DFT (r2SCAN) predicts that LiTaO3 (lithium metatantalate) (C2/c) (remark: doubtful: it includes the strain energy of another functional's geometry) has an E_form of -2.86 eV atom⁻¹. As measured, LiTaO3 (rhombohedral, R3c) has a formation enthalpy of -1416 kJ/mol (powder, 298 K, oxide melt solution calorimetry with thermochemical cycle).
PET-OMAD-S (machine-learned potential) predicts that Pt5HgP (P4/mmm) has an E_form of -0.25 eV atom⁻¹.
DFT (r2SCAN) predicts that Lu4HfO4Se4 (C2/m) (remark: doubtful: it includes the strain energy of another functional's geometry) has an E_form of -3.05 eV atom⁻¹.
DFT (PBE) predicts that MoP (molybdenum monophosphide) (I41md) (remark: doubtful: it includes the strain energy of another functional's geometry) has an E_form of -0.64 eV atom⁻¹.
DFT (PBE) predicts that BiPTa2O4Se4 (Cm) has an E_form of -1.33 eV atom⁻¹.
DFT (PBEsol) gives In3GaP4 (P-43m) an E_form of -0.24 eV atom⁻¹.
revPBE predicts that Ba2TiZrO6 (Fm-3m) has an E_form of -3.18 eV atom⁻¹.
WC gives AgCuIn4 (I422) an E_form of 0.00 eV atom⁻¹.
vdW-DF-C09 gives ScY2Al3N6 (P3m1) (remark: doubtful: it includes the strain energy of another functional's geometry) an E_form of -1.64 eV atom⁻¹.
DFT (PBE) predicts that PdRu (P4/mmm) has an E_form of 0.26 eV atom⁻¹.
RPBE gives wurtzite GaSb (P63mc) (started as Cmc21) an E_form of -0.19 eV atom⁻¹. In the lab, GaSb (F-43m) shows a formation enthalpy of -41.9 kJ/mol.
DFT (LDA) predicts that In6Ga2Te7S (Amm2) (remark: doubtful: it includes the strain energy of another functional's geometry) has an E_form of -0.24 eV atom⁻¹.
MACE-MPA-0 (machine-learned potential) predicts that Ga3Al3P5As (P3m1) has an E_form of -0.51 eV atom⁻¹.
optB88-vdW predicts that Mn4GaAlC2 (P-6m2) (remark: doubtful: it includes the strain energy of another functional's geometry) has an E_form of -0.21 eV atom⁻¹.
DFT (LDA) gives WNbSiGe (Pmm2) (remark: doubtful: it includes the strain energy of another functional's geometry) an E_form of -0.16 eV atom⁻¹.
DFT (LDA) predicts that half-Heusler lanthanum platinum bismuthide (F-43m) has an E_form of -1.03 eV atom⁻¹.